First-principles data

- lithium niobate-type zinc metagermanate: PET-MAD-S 1.6 (machine-learned potential) volume per atom 9 Å3/atom
- Zn₄PbSe₅ (space group I4/mmm), under 1.5 GPa: vdW-DF2 volume per atom 24 Å3/atom
- AlCu (space group Pm-3m): PBEsol volume per atom 13 Å3/atom; vs experiment: AlCu (C2/m): volume 14.03 Å³/atom (diffraction)
- Ga₃N₂As (space group P3m1): PET-OMat-S (machine-learned potential) volume per atom 15 Å3/atom
- InGa₃N₄ (space group I4/mmm): PET-OMAD-S (machine-learned potential) volume per atom 10 Å3/atom
- TaFeSrO₅ (space group C2/c): PBE+U volume per atom 14 Å3/atom
- GaAlAs2 (space group Cm), Cm order: GFN1-xTB (tight binding) volume per atom 23 Å3/atom
- Fe3Ni3C2 (space group C2): PET-OMat-S (machine-learned potential) volume per atom 10 Å3/atom
- AlLaSc₂O₆ (space group R3): LDA volume per atom 12 Å3/atom
- Ir7Ni (space group C2/m), +1.2% biaxial strain in the (100) plane: GFN1-xTB (tight binding) volume per atom 15 Å3/atom
- Zn₇S₄Se₃ (space group R3m), -1.2% equibiaxial strain in (0001): optB88-vdW volume per atom 22 Å3/atom
- CoRuSi₄ (space group R-3m): PBE volume per atom 14 Å3/atom
- ZrTiN₂ (space group P4/mmm), under 4 GPa: r²SCAN volume per atom 11 Å3/atom
- ZrMoMn2Ru4 (space group R-3m): PBEsol volume per atom 14 Å3/atom
- AlBP₂ (space group P-3m1), under 6 GPa: PBE+D3(BJ) volume per atom 13 Å3/atom
- Sn₂CdMgO₄ (space group Amm2): MACE-MPA-0 (machine-learned potential) (remark: doubtful: it relaxed to a cell whose proportions differ from the given one's by over 8%) volume per atom 17 Å3/atom
- cesium antimony iodide (Cs₃Sb₂I₉) (space group P-3m1), +0.8% equibiaxial strain in (0001): SevenNet-l3i5 (machine-learned potential) volume per atom 51 Å3/atom; vs experiment: unstrained Cs3Sb2I9 (P-3m1): volume 46.04 Å³/atom (diffraction)
- Ru₂LaKO₆ (space group P4/mmm), -3% equibiaxial strain in (100): SevenNet-l3i5 (machine-learned potential) volume per atom 12 Å3/atom
- NbTaNa₂O₆ (space group R3): PBE volume per atom 13 Å3/atom
- Al₂SeS (space group P-6m2), -0.8% equibiaxial strain in (0001): PET-OMat-S+D3(BJ) (machine-learned potential) volume per atom 23 Å3/atom
- SnHfSO (space group P3m1): PBEsol volume per atom 18 Å3/atom
- Hf₂Si₂SeS (space group P4mm), uniaxially strained by +1.5% along [001]: MACE-MPA-0 (machine-learned potential) volume per atom 17 Å3/atom
- ZrAl₂SrO₆ (space group P4/mmm), under 8 GPa: PBE volume per atom 10 Å3/atom
- In₃PAs₂ (space group P3m1), ordered P3m1 structure with 17% unlike-atom pairs: PBE+D3 volume per atom 28 Å3/atom
- Cu₅Ni₄Co (space group P-6m2), +3% equibiaxial strain in (0001): PBEsol volume per atom 11 Å3/atom
- Cu (space group Fm-3m): SevenNet-l3i5 (machine-learned potential) volume per atom 12 Å3/atom; vs experiment: volume 11.60 Å³/atom (diffraction)
- La2Au2MgSn (space group P3m1): r²SCAN volume per atom 27 Å3/atom
- Li3CrF6 (space group P-4n2): PBE+U volume per atom 10 Å3/atom
- SnCuNi₂ (space group P4/mmm), ordered P4/mmm structure with 33% unlike-atom pairs: PBE volume per atom 14 Å3/atom; vs experiment: SnCuNi2 (Fm-3m): volume 13.05 Å³/atom (diffraction)
- Cu₃K₃As₂ (space group R-3m), -1.5% equibiaxial strain in (0001): SevenNet-0 (machine-learned potential) volume per atom 25 Å3/atom
- beta-quartz silicon dioxide, -0.8% equibiaxial strain in (11-20): Tersoff (force field) volume per atom 14 Å3/atom; vs experiment: unstrained SiO2 (P6222): volume 13.23 Å³/atom (diffraction)
- Sn2STe (space group Pm), -1.5% biaxial strain in the (010) plane: PBEsol volume per atom 28 Å3/atom